r2SCAN+rVV10 run on NbNiSn (F-43m), at 1.5 GPa finished: DOS near EF (about ±0.2 eV) = 1.113 states/eV per atom, average electron speed at the Fermi level = 2.463 10⁵ m/s
BEEF-vdW run on LuYH4S4Cl2 (Pm, no. 6) finished: electron band mass = 0.86 m_0
r²SCAN run on Fr4BiAsN4 (Fmm2) finished: volume = 36 Å³ per atom
LDA run on LiO (C2/m), -3.6% uniaxial strain along [010] finished: volume = 9 Å³ per atom; vs observed: unstrained LiO (P63/mmc): volume = 8.47 Å³/atom (diffraction)
MACE-MPA-0 (machine-learned potential) run on HfS (I41md) finished: formation enthalpy = -1.4 eV atom⁻¹
LDA run on Zr3ScO (Pm-3m, no. 221) finished: formation enthalpy = -1.3 eV atom⁻¹
LDA run on molybdenum triselenide (P6322, no. 182) finished: DOS near EF (about ±0.2 eV) = 0.753 states/eV per atom
GGA-PBEsol run on TaNO (C2/m, no. 12), under biaxial strain of -2.4% in the (001) plane finished: volume = 13 Å³ per atom; vs observed: unstrained TaNO (C2/m): volume = 13.51 Å³/atom (diffraction)
SOGGA run on PtHf (P4/nmm, no. 129) finished: wavenumber of the lowest-lying optical phonon at the Brillouin zone centre (negative if imaginary) = 72.90 cm⁻¹
HSE run on NiMoTiHf (F-43m, no. 216) finished: bulk modulus B0 = 170 GPa
r²SCAN run on AlAgSeTe (Cc, no. 9) finished: average ε∞ = 6.890, n_avg (long-wavelength limit, mean over directions) = 2.625
MACE-MPA-0+D3(BJ) (machine-learned potential) run on PdCsO6Cl (P312, no. 149) finished: wavenumber of the lowest-lying optical phonon at the Brillouin zone centre (negative if imaginary) = 17.48 cm⁻¹
HSE run on Zn3Ni3Pt3Zr2Hf (Imm2, no. 44) (remark: doubtful: the cell and its end members may not have kept one structure) finished: alloy formation enthalpy from the F-43m parent compounds HfPtNiZn and ZrPtNiZn = 0.073 meV/atom
AM05 run on PtSbTe (Pmn21) finished: volume = 24 Å³ per atom
MS-PBEl run on Nb2TaTi (Pmmm, no. 47), same cell size and shape as TiTaW2 finished: DOS near EF (about ±0.2 eV) = 1.444 states/eV per atom, average electron speed at the Fermi level = 4.456 10⁵ m/s
MACE-MPA-0 (machine-learned potential) run on TaNi2Al (Fm-3m) finished: volume = 13 Å³ per atom
SCAN+rVV10 run on CaRb2Cl2Br2 (I4/mmm, no. 139) finished: volume = 34 Å³ per atom
LDA run on WNb2 (I4/mmm, no. 139) finished: volume = 16 Å³ per atom
HSE run on SnInRh2 (P4/mmm, no. 123) finished: theoretical electronic band gap = 0.0 eV
HSE run on VNbCuO6 (P1, no. 1) finished: formation enthalpy = -2.1 eV atom⁻¹
r²SCAN run on TiCdAg2Te4 (I-42m, no. 121) (remark: doubtful) finished: electron band mass = 0.87 m_0
HISS run on wurtzite MnO (P63mc) (remark: not the ground state; without LO-TO splitting) finished: highest Γ-point phonon frequency = 488 cm⁻¹; vs observed: MnO (rock salt, paramagnetic, Fm-3m): highest zone-centre phonon = 267.8 cm⁻¹ (single crystal, 300 K, inelastic neutron scattering)
DD-RSH-CAM run on pyrochlore lutetium titanate, -1% strain applied along the [001] axis finished: theoretical Eg^dir = 5.450 eV
LDA run on Al5PSb4 (R3m, no. 160) finished: volume = 27 Å³ per atom
BEEF-vdW run on Sn4CoFe (I422, no. 97) (remark: doubtful) finished: volume = 19 Å³ per atom
GGA-PBEsol run on Mg2Zn3Se4Te (R3m), -1.2% uniaxial strain along [1-100] finished: strain energy Es = 0.668 meV/atom, stress along the uniaxial loading direction (positive for tension) = -0.710 GPa
HSE run on Zn2Pt4La (I4/mmm, no. 139) finished: theoretical electronic band gap = 0.0 eV
r²SCAN run on PbAuLiTe2 (P2/c, no. 13) finished: formation enthalpy = -0.5 eV atom⁻¹
r2SCAN+D4 run on CuRbO (Cmcm, no. 63) finished: volume = 23 Å³ per atom; vs observed: CuRbO (I4/m): volume = 22.12 Å³/atom (diffraction)
HSE run on AlZnMg (P-62m, no. 189) finished: formation enthalpy = 0.0 eV atom⁻¹
PET-OMat-S (machine-learned potential) run on C15 Cr2Ta, under biaxial strain of +0.75% in the (111) plane (remark: without LO-TO splitting) finished: highest Γ-point phonon frequency = 398 cm⁻¹
HSE run on SnInAgTe3Se (P1, no. 1) finished: wavenumber of the lowest-lying optical phonon at the Brillouin zone centre (negative if imaginary) = 40.85 cm⁻¹